Simulation summary

Compound  Space group  Case  expt.  Method  Result
KWF₇  R3, rhombohedral  -  -  hybrid DFT (HSE06)  theoretical band gap 6.43 eV
sodium bismuth titanate  P4mm, tetragonal  -  -  r2SCAN+rVV10  shear modulus 41 GPa
Cs₂SiCl₆  Fm3̄m, cubic  -  -  hybrid DFT (HSE06)  theoretical band gap 4.61 eV
CsTiTe₂  C2/m, monoclinic  -  -  a learned potential  energy above this crystal of the lowest-lying other polymorph found in a search (ML potential only, both structures optimized) -20 meV/atom
LaRh₂Pb₂  P4/nmm, tetragonal  -  -  DFT (r2SCAN)  density 10.85 g/cm^3; atomization energy per atom 4.58 eV/atom; total density of states (TDOS) at E_F 0.65 per eV per atom
Na₅Ge₄Cl  P4̄2m, tetragonal  -  -  DFT-PBE  net magnetic moment μ 0.00 μB/atom
YTiSi  P4/nmm, tetragonal  -  -  r2SCAN+D4  largest atomic magnetic moment 0.70 μ_B; magnetic polarization J 0.09 T; abs(P(E_F)) 31 %; energy of the lowest non-ferromagnetic order relative to the ferromagnetic state 39 meV per magnetic atom
α-sodium metavanadate  -  -  -  DFT (r2SCAN)  ε_elec from r2SCAN 3.17
Cs₂BeSiO₄  C2, monoclinic  -  -  r2SCAN+rVV10  net magnetic moment μ 0.00 μB/atom
Co5O4(AsO4)2  P-1  -  -  r2SCAN+U  largest atomic magnetic moment 2.54 μ_B; magnetic polarization J 0.00 T; energy of the lowest non-ferromagnetic order relative to the ferromagnetic state -18 meV per magnetic atom
BaAgP  P6₃/mmc, hexagonal  -  -  r2SCAN+rVV10  net magnetic moment μ 0.00 μB/atom
CsCuHfS₃  Cmcm, orthorhombic  -  band gap 1.7 eV (powder, diffuse reflectance)  DFT-PBE  theoretical minimum direct band gap 0.77 eV
BaAu₂Se₂  C2/c, monoclinic  -  -  hybrid DFT (HSE06)  theoretical minimum direct band gap 2.35 eV
Na₄P₂S₇  Cm, monoclinic  -  -  r2SCAN+rVV10  volume per atom 22.0 Å^3/atom
CsNpO4  P21/c  -  -  DFT-PBE  theoretical minimum direct band gap 1.21 eV
Y3Pt6Al5  Immm  -  -  DFT (r2SCAN)  E_form -1.13 eV/atom
La₂Ta₁₇  I4/mmm, tetragonal  -  -  DFT (r2SCAN)  theoretical band gap 0.00 eV
Na2CuCl4  C2/m  -  -  DFT (r2SCAN)  E_form -1.51 eV/atom
BaCa₃Cu  Cmcm, orthorhombic  -  -  DFT-PBE  volume per atom 38.9 Å^3/atom
Cs₂Mn₄Sb₃H  Amm2, orthorhombic  -  -  r2SCAN+rVV10  transport spin polarization for the optimal current direction 0.0 %; maximum altermagnetic splitting ΔE_max 0.00 eV; avg. altermagnetic splitting ΔE_avg 0.000 eV; altermagnetic (AM) stabilisation energy ΔE = min(E_non-AM) − min(E_AM) -0.5 meV per magnetic atom
La₄BiO₄I  Cmmm, orthorhombic  -  -  DFT-PBE  net magnetic moment μ 0.00 μB/atom
Ba3Al2Si2  Immm  -  -  DFT (r2SCAN)  theoretical band gap 0.00 eV
niobium tetrabromide  C2/m, monoclinic  -  -  optB86b-vdW  net magnetic moment μ 0.00 μB/atom
α-magnesium orthosilicate  -  -  -  DFT (r2SCAN)  net magnetic moment μ 0.00 μB/atom
lithium hexafluoromanganate(IV)  P6₂22, hexagonal  -  -  DFT (r2SCAN)  E_form -2.84 eV/atom
Ba3Ir4Sn4  I-43m  -  -  DFT-PBE  net magnetic moment μ 0.00 μB/atom
Cs₄SeS₃  Pmm2, orthorhombic  -  -  DFT (r2SCAN)  volume per atom 44.5 Å^3/atom
La₄Mg₃MnNi₁₆  P4̄3m, cubic  -  -  DFT (r2SCAN)  E_form -0.23 eV/atom
Sr₃Pb₂Mn₅O₁₅  R3̄m, rhombohedral  -  -  r2SCAN+U  E_form -2.17 eV/atom
Cs₂MgMn₂Te₄  P4₂/nnm, tetragonal  -  -  r2SCAN+rVV10  net magnetic moment μ 0.00 μB/atom
Na₅Li₆Mg₂  P6/mmm, hexagonal  -  -  DFT (r2SCAN)  E_form 0.05 eV/atom
galaxite (manganese aluminate)  -  start: r²SCAN  -  spin-polarised G0W0 from r2SCAN (with PBE+U's spin-orbit coupling added)  r2SCAN+G0W0 band gap with SOC 5.31 eV; CBM exchange splitting Δ_ex (G₀W₀/r²SCAN + SOC) 0.00 eV; r2SCAN+G0W0+SOC separation between the conduction band edge and the lowest unoccupied d state 1.62 eV